formula, space group, case, observed, functional, result
ZrVP, Pnma, -, volume = 15.39 Å³/atom (diffraction), DFT-PBEsol, volume 14.9 Å³ per atom
Na4RuPtSb4, P-1, "neutral antisite Pt on the Na sublattice (Pt_{Na}) (15-fold site), supercell size: 30 atoms", -, BLYP, density of states within about 0.4 eV of the Fermi level 0.484 states/eV per atom
rutile titania, -, -, smallest direct gap = 3.2 eV (rutile), hybrid DFT (HSE06), calculated smallest direct gap 3.257 eV
In2AlN3, Cmc21, "neutral In vacancy (site 2 of 2), 24-atom cell, from the pure elements", -, DFT-PBEsol, formation energy 6.39 eV